Calculated properties

Formula  Space group  Case  Functional  Remark  Result  measured
NbPt  P4/nmm  on the lattice of NbCu  DFT-LDA  doubtful  mean Fermi velocity ⟨v_F⟩ 4.657 10⁵ m/s  -
Ag2TlNbO4  I-42m, no. 121  in the Na2TlNbO4 lattice  GW (G0W0@PBEsol)  -  calculated direct band gap 3.277 eV  -
LiZn2AlSe4  I-4  -  HSE12+SOC  -  C33 75.75 GPa; C44 32.98 GPa; isotropic Poisson ratio (VRH) 0.295; longitudinal acoustic velocity (polycrystalline average) 4.461 km/s; speed of sound (shear waves, polycrystal) 2.406 km/s; Debye temperature derived from elastic moduli 281.7 K  -
Ta4N3  I4/mmm, no. 139  -  GGA-PBEsol  -  average volume per atom 11.6 A^3/atom  -
Hf2TiTe6  C2/m, no. 12  +1% biaxial strain parallel to (100)  rev-vdW-DF2  -  average volume per atom 30.1 A^3/atom  -
C4H4N8  P2_1/c, no. 14  at 6 gigapascals  rVV10  without LO-TO splitting  maximum zone-center phonon frequency (no LO-TO splitting) 3251 1/cm  -
BaMn3O4  Cmmm, no. 65  in the BaCu3O4 lattice  GGA-PBEsol  -  calculated band-gap energy 0.00 eV  -
SrO  P6_3/mmc, no. 194  +1% biaxial strain parallel to (11-20)  SCAN  -  strong-absorption edge at α = 10 × 10⁴ cm⁻¹ 4.170 eV; power reflection coefficient at 589 nm 10.83 %; real refractive index (589 nm) 1.981; extinction coefficient at 589 nm 0.000; real refractive index (193 nm) 1.734; extinction coefficient at 193 nm 0.850  unstrained SrO (Fm-3m): refractive index = 1.867 (at 600 nm)
GeAsSe  Pnna, no. 52  +1.5% uniaxial strain parallel to [100]  HSE06+D3(BJ)  -  calculated band-gap energy 2.27 eV  -
Hf2Pb  I4/mcm, no. 140  -  r²SCAN  doubtful  electronic DOS in a window of about ±0.2 eV centered on the Fermi energy 0.328 states/eV per atom  -
UNiGa5  P4/mmm, no. 123  -  DFT-LDA  not the ground state  average volume per atom 16.2 A^3/atom  volume = 17.32 Å³/atom (diffraction)
Li2SiSeO6  R3  -  PET-OMat-S (machine-learned potential)  -  C44 14.00 GPa; isotropic Poisson ratio (VRH) 0.282  -
Ba2UZnO6  Fm-3m, no. 225  +4.5% biaxial strain parallel to (001)  r²SCAN  -  minimum optical phonon frequency ω_min at the Γ point (imaginary modes negative) -76.14 1/cm; one-third of the trace of the high-frequency dielectric tensor 4.405; zero-frequency electronic refractive index (directional average) 2.099  -
Hf2TaCo9  R-3m  +0.75% biaxial strain in the (0001) plane  PET-OMAD-S (machine-learned potential)  -  average volume per atom 12.3 A^3/atom  -
YBiS  P4/nmm, no. 129  -  rev-vdW-DF2  -  average volume per atom 25.9 A^3/atom  -
Li2TlGaSe2Te2  P1  -  PET-OMAD-S (machine-learned potential)  without LO-TO splitting  maximum zone-center phonon frequency (no LO-TO splitting) 424 1/cm  -
MgZn5S4Te2  R3, no. 146  -  r2SCAN0  -  strong-absorption edge at α = 10 × 10⁴ cm⁻¹ 4.892 eV; power reflection coefficient at 589 nm 16.06 %; real refractive index (589 nm) 2.337; extinction coefficient at 589 nm 0.000; real refractive index (193 nm) 2.970; extinction coefficient at 193 nm 1.594  -
Nb2Co3Al  P4/mmm, no. 123  -  DFT-LDA  doubtful: it includes the strain energy of another functional's geometry  ΔH_f -0.31 eV/atom  -
ScGaInAlN4  Pm, no. 6  -  GGA-PBEsol  -  Debye temperature derived from elastic moduli 515.3 K  -
InGaMgO4  R3m, no. 160  -  PBEsol+D3  -  C33 234.6 GPa; C44 63.50 GPa; isotropic Poisson ratio (VRH) 0.335; longitudinal acoustic velocity (polycrystalline average) 6.472 km/s; speed of sound (shear waves, polycrystal) 3.227 km/s; Debye temperature derived from elastic moduli 474.1 K  -
ScBi3Ru2O9  C2/m  at 10 GPa  HSE  -  net magnetic moment μ 0.14 Bohr magnetons per atom  -
Sr2PtAuIn12  I4/mmm, no. 139  -  HSE03  -  electronic DOS in a window of about ±0.4 eV centered on the Fermi energy 0.290 states/eV per atom  -
SrCaAu2Al2  P-3m1, no. 164  -  PET-OMat-S (machine-learned potential)  -  minimum optical phonon frequency ω_min at the Γ point (imaginary modes negative) 51.65 1/cm  -
C7H7NO2S4  P21/c  -  rMS-RPBEl  -  calculated band-gap energy 1.62 eV  -